Calculated properties

monoclinic Zn2HgAsI3 in Pm, +1.6% biaxial strain in the (010) plane | HSE06 | calculated E_g (direct): 1.560 eV | total energy per atom referenced to zero strain: 1.708 meV per atom | ⟨σ_∥⟩ (tension positive): 0.461 GPa
alpha-SnS in Pnma, -1.2% biaxial strain in the (010) plane | HSE06 | calculated E_g (direct): 1.604 eV [experiment: unstrained SnS (orthorhombic puckered-layer (Pmcn), Pnma): smallest direct gap = 1.28 eV (300 K, polarized reflection/transmission)]
rhombohedral CsRhTe2 in R-3m | LAK | calculated E_g (direct): 0.922 eV
monoclinic Ga2TeSSe in Cc | SCAN0 | calculated E_g (direct): 3.436 eV